## Co24Pt5 in I-43m
DFT (r2SCAN) results
enthalpy of formation: -0.04 eV/atom

## BaTa2O6 in P-31m
hybrid DFT (HSE06) results
calculated direct band gap: 6.16 eV
experimental value: BaTa2O6 (tetragonal, P4/mbm): band gap = 3.8 eV

## Ca2MnTaO6 in P21/m
r2SCAN+U results
maximum local moment m_max: 3.39 Bohr magnetons
magnetic polarization J: 0.00 T
magnetic energy difference ΔE = E_other − EFM (lowest-energy other order): -3 meV per magnetic atom

## IrNiMg₂O₆ in #14
DFT (r2SCAN) results
crystallographic density Dx: 6.73 g cm⁻³
decomposition energy (negative if stable): 89 meV atom⁻¹
cohesive energy (E_coh): 4.93 eV/atom
D(EF): 0.05 per eV per atom

## Cd4TeSe3 in P-43m
r2SCAN+rVV10 results
net magnetization: 0.00 μB/atom

## ReMnIr6 in P-6m2
DFT (r2SCAN) results
RMS Fermi velocity vF,rms: 3.70 10⁵ m/s
ωp,a: 4.14 eV
Drude plasma frequency for E ∥ b: 4.14 eV
intraband plasma frequency for c-axis polarisation: 4.17 eV

## SnBe₇Cd₁₆O₂₄ in #6
r2SCANh results
net magnetization: 0.00 μB/atom

## Ir₃RuNb₂(010) in #65
DFT (r2SCAN) results
WF: 4.92 eV

## Au₄Sr₃Ge₄ in #71
DFT (r2SCAN) results
net magnetization: 0.00 μB/atom

## TiTa5C6 in C2/m, (10-1) surface
DFT (r2SCAN) results
WF: 3.54 eV

## lithium gallium diselenide (LiGaSe₂) in #33
DFT (r2SCAN) results
enthalpy of formation: -1.06 eV/atom

## B2 PdZr(210) in #221
DFT (r2SCAN) results
surface energy σ: 1.72 J/m^2

## La3Sc5O12 in Ia-3d, (211) surface
DFT (r2SCAN) results
surface energy σ: 1.43 J/m^2

## GaInS₃ in #36
DD-RSH-CAM with spin-orbit coupling results
calculated band gap: 3.23 eV
experimental value: GaInS3 (P61): band gap = 2.73 eV (imaging spectroscopic ellipsometry)

## LiGeSbO5 in Cc, (20-1) surface
r2SCAN+rVV10 results
remark: perhaps lowered by a distortion
surface energy σ: 1.39 J/m^2

## Mn₂CuO₅ in #15
r2SCAN+U results
mean atomic volume: 9.7 Å^3/atom

## Sr2ScGaO5 in Ima2
r2SCAN+rVV10 results
calculated band gap: 3.35 eV

## InNdCa in #194
DFT (r2SCAN) results
enthalpy of formation: -0.56 eV/atom

## ditungsten trinitride (W₂N₃) in #8
r2SCAN+rVV10 results
crystallographic density Dx: 12.61 g cm⁻³
decomposition energy (negative if stable): -105 meV atom⁻¹
cohesive energy (E_coh): 6.86 eV/atom
D(EF): 0.02 per eV per atom

## In₃Rh₂ in #164
DFT (r2SCAN) results
incompressibility: 129 GPa

## SrPb15Se16 in Im-3m
r2SCAN+rVV10 results
enthalpy of formation: -0.77 eV/atom

## Hf2NbIn in Cmcm
r2SCAN+rVV10 results
enthalpy of formation: -0.18 eV/atom

## Sn₄SI₆ in #12
r2SCAN+rVV10 results
crystallographic density Dx: 5.34 g cm⁻³
decomposition energy (negative if stable): 4 meV atom⁻¹
cohesive energy (E_coh): 2.86 eV/atom
experimental value: Sn4SI6 (monoclinic): density = 5.31 g/cm³ (directly measured density)

## Tl3BS3 in P21/m
r2SCAN+rVV10 results
mean atomic volume: 24.7 Å^3/atom
experimental value: volume = 24.98 Å³/atom (diffraction)

## cadmium pyrovanadate (Cd₂V₂O₇) in #12
DFT (r2SCAN) results
enthalpy of formation: -2.18 eV/atom

## SnCdAg₂Te₃S in #8
r2SCAN+rVV10 results
shear modulus: 13 GPa
elastic modulus (E): 35 GPa

## SbTe₂(202̄1) in #164
r2SCAN+rVV10 results
WF: 4.79 eV

## BiNb3O9 in P21/m
r2SCANh results
calculated direct band gap: 3.34 eV
calculated band gap with SOC: 3.28 eV
crystallographic density Dx: 6.32 g cm⁻³
decomposition energy (negative if stable): 16 meV atom⁻¹

## CdK₂GeS₄ in #121
hybrid DFT (HSE06) results
calculated band gap: 3.73 eV

## Hf₂CaN₃(101) in #62
DFT (r2SCAN) results
surface energy σ: 1.25 J/m^2

## Rb4TlSbCl12 in P4/mmm
r2SCAN+rVV10 results
crystallographic density Dx: 3.55 g cm⁻³
decomposition energy (negative if stable): -8 meV atom⁻¹
cohesive energy (E_coh): 2.95 eV/atom

## SrZn in Pnma, (101) surface
RPBE results
E_ads(C) from RPBE: 3.05 eV